DFT results

We ran r2SCAN on Ba6Cu2AuBi3 intermetallic in Immm (remark: without LO-TO splitting) and found that its highest-frequency Γ mode without LO–TO splitting is 98 cm^-1.
When ordered Si0.5Ge0.5 in P3m1 (+1.5% biaxial strain in the (0001) plane) is calculated with r2SCAN (remark: without LO-TO splitting), the highest-frequency Γ mode without LO–TO splitting is 410 cm^-1. In experiments on Si0.5Ge0.5 (diamond-type random alloy, Fd-3m), the highest zone-centre phonon is 490 cm⁻¹ (film, 300 K, Raman scattering).
When K3HCl2 in P-3m1 is calculated with PBEsol (remark: without LO-TO splitting), the highest-frequency Γ mode without LO–TO splitting is 612 cm^-1.
When rock-salt indium monoarsenide (-1.5% uniaxial strain along [110]) is calculated with PET-MAD-S 1.6 (machine-learned potential) (remark: without LO-TO splitting), the highest-frequency Γ mode without LO–TO splitting is 117 cm^-1. As measured, unstrained InAs (zinc blende, F-43m) has a highest zone-centre phonon of 217.3 cm⁻¹ (300 K, Raman).
When ordered Sn0.5Ge0.5O in P4/nmm (+1% uniaxial strain along [100]) is calculated with r2SCAN+rVV10 (remark: without LO-TO splitting), the highest-frequency Γ mode without LO–TO splitting is 556 cm^-1.
We ran PET-OMAD-S (machine-learned potential) on TiAl3-type Pd3In in I4/mmm (+2% biaxial strain in the (110) plane, other dimensions held) (remark: without LO-TO splitting) and found that its highest-frequency Γ mode without LO–TO splitting is 181 cm^-1.
We ran PBEsol on LuCuO2 in P63/mmc (-0.5% biaxial strain in the (10-10) plane) (remark: without LO-TO splitting) and found that its highest-frequency Γ mode without LO–TO splitting is 748 cm^-1.
When Li2Be2PAs in P-6m2 is calculated with N12 (remark: without LO-TO splitting), the highest-frequency Γ mode without LO–TO splitting is 675 cm^-1.